{"compound": "CuRuO3", "space_group": "Imm2", "method": "r²SCAN", "maximum on-site magnetic moment [Bohr magnetons]": 1.01, "saturation magnetisation μ_0M_s [T]": 0.35, "unsigned degree of spin polarisation at E_F [%]": 100}
{"compound": "Mn2Zn3Sb4", "space_group": "Pm", "method": "r2SCAN+rVV10", "ρ_calc [g cm⁻³]": 6.48, "E_compound − E_competing phases [meV/atom]": 58, "atomization energy per atom [eV per atom]": 2.65, "Fermi-level density of states [per eV per atom]": 0.27}
{"compound": "VMoAlGe3", "space_group": "C2", "system": "double counting: fixed, bands: pbesol, kelvin: 600", "method": "PBEsol+DMFT at 600 K with a fixed double counting, paramagnetic", "DMFT spectral gap in the paramagnetic state [eV]": 0.0, "effective mass enhancement from dynamical mean-field theory": 1.34, "linear specific-heat coefficient γ (DMFT, per f.u.) [mJ/(mol K²)]": 13.1, "largest PM-state long-lived site magnetic moment along one axis calculated with DMFT [Bohr magnetons]": 0.52, "largest instantaneous local magnetic moment along one axis from DMFT [Bohr magnetons]": 1.97}
{"compound": "Ge2Sb2Se7", "space_group": "Pmmn", "method": "r2SCAN+rVV10", "magnetic moment [μ_B/atom]": 0.00}
{"compound": "KNdF4", "space_group": "Pnma", "method": "r2SCAN0", "remark": "4f levels left out", "calculated minimum direct band gap [eV]": 10.83}
{"compound": "Co3Ni", "space_group": "Pm-3m", "system": "double counting: fixed, bands: r2scan, kelvin: 600", "method": "r2SCAN+DMFT at 600 K with a fixed double counting, paramagnetic", "DMFT spectral gap in the paramagnetic state [eV]": 0.0, "largest PM-state long-lived site magnetic moment along one axis calculated with DMFT [Bohr magnetons]": 0.70}
{"compound": "In8P6S3", "space_group": "Imm2", "method": "HSE06", "calculated minimum direct band gap [eV]": 1.23}
{"compound": "Mg3Co9Si16O39(CN)F9", "space_group": "P1", "method": "r2SCAN+U+rVV10", "remark": "the magnetic order is undecided", "magnetic moment [μ_B/atom]": 0.35}
{"compound": "CaLaNiN2", "space_group": "I4mm", "method": "PBEsol", "mean atomic volume [Å3/atom]": 15.9}
{"compound": "HfPt3In5", "space_group": "P3m1", "method": "r²SCAN", "mean atomic volume [Å3/atom]": 21.8}
{"compound": "Tl5PbSi3", "space_group": "Cmce", "method": "r²SCAN", "ρ_calc [g cm⁻³]": 8.99, "E_compound − E_competing phases [meV/atom]": 41, "atomization energy per atom [eV per atom]": 2.99, "Fermi-level density of states [per eV per atom]": 0.32}
{"compound": "Ti5MoC6", "space_group": "C2/m", "method": "r²SCAN", "ΔE_f [eV per atom]": -0.85}
{"compound": "Cr3OsO6F2", "space_group": "P21212", "method": "r2SCAN+rVV10", "modulus of elasticity in shear [GPa]": 97, "elastic modulus (E) [GPa]": 251}
{"compound": "LiNiPO4 (lithium nickel phosphate)", "space_group": "Cc", "method": "r2SCAN+U", "calculated E_g [eV]": 3.44, "measured": "LiNiPO4 (Pnma): optical gap = 5.1 eV (powder, main absorption edge in diffuse reflectance)"}
{"compound": "CoPb", "space_group": "Immm", "method": "r²SCAN", "ρ_calc [g cm⁻³]": 10.55, "E_compound − E_competing phases [meV/atom]": 145, "atomization energy per atom [eV per atom]": 3.63, "Fermi-level density of states [per eV per atom]": 0.63}
{"compound": "rhombohedral iron(III) fluoride", "method": "HSE06", "HSE06-calculated average altermagnetic (AM) splitting of opposite-spin bands [eV]": 0.011}